Formula	Symmetry	System	experimental value	Theory	Remark	Result
NaBrF₂	P6₃/mmc, no. 194	-0.5% uniaxial strain along [0001]	-	HSE06	-	theoretical smallest direct gap 3.212 eV
VCrIr₃Mn₃	P-6m2, no. 187	+2% uniaxial strain along [11-20]	-	SevenNet-l3i5 (machine-learned potential)	-	lowest optical phonon at the zone centre (negative if imaginary) -40.44 cm⁻¹
Na₂PdC₂	P-3m1, no. 164	-	a = 4.464 Å (powder diffraction)	HSE06	-	density 3.207 g/cm³; mean distance to the nearest neighbour 1.957 Å; lattice constant a 4.481 Å; lattice constant c 5.253 Å; mean distance from the Na site to its 12 nearest neighbours 3.053 Å
CaBi₂O₆	P-31m, no. 162	-	-	PBEsol	-	elastic constant C33 85.51 GPa; elastic constant C44 38.89 GPa; Poisson's ratio (Hill average) 0.297; longitudinal speed of sound in a polycrystal 4.494 km/s; transverse speed of sound in a polycrystal 2.413 km/s; elastic Debye temperature 327.4 K
Pt3TeSSe4	P3m1	-	-	HSE06+D3(BJ)	doubtful: it relaxed to a cell whose proportions differ from the given one's by over 8%	bulk modulus 79 GPa
KLiZrF6	P312	-	-	PBEsol	-	elastic constant C33 32.09 GPa; elastic constant C44 12.83 GPa; Poisson's ratio (Hill average) 0.295; longitudinal speed of sound in a polycrystal 3.807 km/s; transverse speed of sound in a polycrystal 2.054 km/s; elastic Debye temperature 270.6 K
CoPt₂Si₆	P-3m1, no. 164	-	-	HSE06	doubtful: it includes the strain energy of another functional's geometry	formation energy -0.46 eV/atom
InAl3P4	Pmm2	-	-	r2SCAN	-	lowest optical phonon at the zone centre (negative if imaginary) 85.17 cm⁻¹; mean lattice thermal conductivity at 300 K 32.12 W/(m K); mean lattice thermal conductivity at 300 K with a single isotope of each element 32.17 W/(m K)